Calculated properties

According to DFT (PBEsol), barium zinc oxysulfide (BaZnOS) [Pca21] has an atomic volume of 20.5 Å3/atom. Measurements on BaZnOS (Cmcm) find a volume of 19.47 Å³/atom (240 K, diffraction).

According to DFT (PBEsol), TaNb2Si2 (tantalum niobium silicide) [P4/mbm] has an atomic volume of 15.5 Å3/atom.

According to DFT (PBEsol), the Rh-Ni compound RhNi3 [Pm-3m] has an atomic volume of 11.3 Å3/atom.

At the DFT (PBEsol) level, PbBrI [P-62m] shows an atomic volume of 31.0 Å3/atom.

According to DFT (PBEsol), HfV2B6 [P6/mmm] has an atomic volume of 8.4 Å3/atom.

At the r2SCAN meta-GGA level, Fe6Pt2PdNi [P4mm] shows an atomic volume of 13.0 Å3/atom.

According to r2SCAN meta-GGA, silver monoxide (AgO) [P42/mmc] has an atomic volume of 14.5 Å3/atom. Experimentally, AgO (C2/c) has a volume of 13.33 Å³/atom (diffraction).

According to PET-MAD-S 1.6+D3(BJ) (machine-learned potential), Cs3ClBr2 [P-3m1] has an atomic volume of 45.5 Å3/atom.

According to rigid-ion Morse (force field), stannic oxide (SnO2) [P63/mmc] has an atomic volume of 29.0 Å3/atom. As measured, SnO2 (P42/mnm) has a volume of 11.97 Å³/atom (diffraction).

At the DFT (PBEsol) level, rock-salt ZrN [Fm-3m] shows an atomic volume of 11.8 Å3/atom. As measured, it has a volume of 11.99 Å³/atom (diffraction).

According to DFT (PBEsol), the Mo-Co compound MoCo3 [Pmmn] has an atomic volume of 11.1 Å3/atom. As measured, MoCo3 (P63/mmc) has a volume of 11.69 Å³/atom (diffraction).

According to DFT (PBEsol), the Ta-Nb compound TaNb2 [Cmmm] has an atomic volume of 17.6 Å3/atom.

At the DFT (PBEsol) level, GaAl2As3 (gallium aluminum arsenide) [Pmn21] shows an atomic volume of 22.8 Å3/atom.

At the DFT (PBEsol) level, In4SbTe3 [I4/mmm] shows an atomic volume of 28.6 Å3/atom.

According to rVV10, ordered Hf0.6Zr0.4S0.2Se1.8 [Cm] has an atomic volume of 25.6 Å3/atom.

At the DFT (PBEsol) level, In2AlAsSb2 [P1] shows an atomic volume of 30.5 Å3/atom.

According to DFT (PBEsol), BiAsTe3 [P21/m] has an atomic volume of 31.9 Å3/atom.

At the r2SCAN meta-GGA level, Y4CBi2 [Fmmm] shows an atomic volume of 26.7 Å3/atom.

According to HSE06 hybrid DFT, ordered MgS0.2Te0.8 [Imm2] has an atomic volume of 31.1 Å3/atom.

According to DFT (PBEsol), In3PAs2 [P-3m1] has an atomic volume of 21.8 Å3/atom.

According to HSE06 hybrid DFT, ordered Sr0.5Ca1.5CuSb [P-4m2] has an atomic volume of 27.2 Å3/atom.

According to rev-vdW-DF2, epsilon-indium(II) selenide has an atomic volume of 29.9 Å3/atom.

At the PET-OMat-S (machine-learned potential) level, the Rh-Sn compound Rh8Sn [I4/mmm] shows an atomic volume of 14.7 Å3/atom.

According to r2SCAN+SOC, the La-In-Ga compound La3In2Ga2 [C2/m] has an atomic volume of 28.9 Å3/atom.

According to EAM (force field), TaW [P-1] has an atomic volume of 16.8 Å3/atom.

According to DFT (PBEsol), AuCuAl2Te4 (gold copper aluminum telluride) [C2] has an atomic volume of 28.2 Å3/atom.

According to SevenNet-0 (machine-learned potential), the Nb-Pt-Au compound Nb10PtAu [P-1] has an atomic volume of 18.1 Å3/atom.

At the r2SCAN meta-GGA level, La2FeSnO6 (lanthanum iron tin oxide) [R-3] (remark: not the ground state) shows an atomic volume of 13.1 Å3/atom.

According to DFT (PBEsol), ordered Ta1.5Nb0.5Ru [Amm2] has an atomic volume of 16.2 Å3/atom.

At the MACE-MPA-0 (machine-learned potential) level, Sc2V3O8 (scandium vanadium oxide) [C2/m] shows an atomic volume of 11.4 Å3/atom.

At the PET-OMat-S (machine-learned potential) level, the Ti-Nb-Mo compound TiNb2Mo [F-43m] shows an atomic volume of 17.1 Å3/atom.

At the SevenNet-l3i5 (machine-learned potential) level, Heusler TiPd2Al [Fm-3m] shows an atomic volume of 15.3 Å3/atom.